Formula; Space group; Case; expt.; Method; Remark; Result
NaMgAs; P4/nmm; under biaxial strain of +2% in the (001) plane; unstrained NaMgAs (P4/nmm): volume 23.26 Å³/atom (diffraction); LDA; -; average volume per atom 22.4 A^3/atom
fluorite-type lutetium dihydride; Fm-3m; -; resistivity 9.3 μΩ cm (cubic fluorite, 295 K, four-probe resistivity); PBEsol; -; bulk resistivity at room temperature 11.8 uOhm cm
perovskite KVF3; Pm-3m; -; -; WC; not the ground state; max. atomic spin moment m_s 2.273 Bohr magnetons
CdSe; P63/mmc; -; CdSe (hexagonal, P63mc): formation enthalpy -136 kJ/mol, or -0.705 eV/atom; revTPSS; -; formation energy from the elements -0.47 eV per atom
AgAu; P4/mmm; -; -; PET-OMAD-S (machine-learned potential); -; average volume per atom 16.8 A^3/atom
hexagonal molybdenum phosphide; -; -1.5% strain applied along the [11-20] axis; -; r2SCAN; -; "density of states N(E) averaged over approximately E_F ± 0.2 eV 0.361 states/eV per atom; average band velocity magnitude at E_F 6.550 10⁵ m/s; direction-averaged ω_p 5.569 eV; ρ × λ (directional average) 11.36 10⁻¹⁶ Ω m²; energy difference ΔE with respect to the unstrained lattice 3.133 meV per atom; uniaxial stress (tension positive) -4.680 GPa"
CaGaC; P4/nmm; -; -; PBEsol; -; average volume per atom 17.0 A^3/atom
Hf2ZrTiN4; I4/mmm; -; -; PET-OMat-S (machine-learned potential); -; average volume per atom 11.3 A^3/atom
NaCl-type yttrium monosulfide; -; -; volume 20.65 Å³/atom (diffraction); LDA; -; average volume per atom 19.9 A^3/atom
zinc germanium nitride (ZnGeN2); R-3m; -; -; PBE; -; direction-averaged hole mass m_h (harmonic mean) 0.632 m_e
zinc-blende CdTe; F-43m; -; band gap 1.44 eV (cubic, direct); PBEsol; -; calculated VBM–CBM gap 0.62 eV
zinc oxide (ZnO); F-43m; -4.5% strain applied along the [111] axis; "unstrained ZnO (zinc-blende, F-43m): a = 4.47 Å; unstrained ZnO (zincite, P63mc): density 5.675 g/cm³ (298 K, theoretical, from X-ray diffraction)"; PBEsol; -; "a 4.526 Å; mass density 5.842 g/cm^3; ⟨d_NN⟩ 1.961 Å; minimum distance from O to its nearest neighbors 1.961 Å; maximum first-shell O–neighbour separation r_max 1.962 Å; mean transverse normal strain 1.391 %"
CaZn2P2; P-3m1; -; volume 19.31 Å³/atom (diffraction); PET-MAD-S 1.6+D3(BJ) (machine-learned potential); -; average volume per atom 18.6 A^3/atom
TaCo2Al; P4/mmm; -; -; LDA; -; average volume per atom 12.1 A^3/atom
hcp Sc; P63/mmc; -; a = 3.308, c = 5.265 Å (hcp, 293 K), density 3 g/cm³ (α, 300 K); PBEsol; -; "a 3.278 Å; c-axis lattice parameter 5.084 Å; mass density 3.156 g/cm^3; ⟨d_NN⟩ 3.169 Å; minimum distance from Sc to its nearest neighbors 3.169 Å; maximum first-shell Sc–neighbour separation r_max 3.278 Å"
zinc-blende aluminum phosphide; F-43m; -; smallest direct gap 3.58 eV (zincblende, 300 K); PBEsol+D3(BJ); -; calculated smallest direct gap 3.351 eV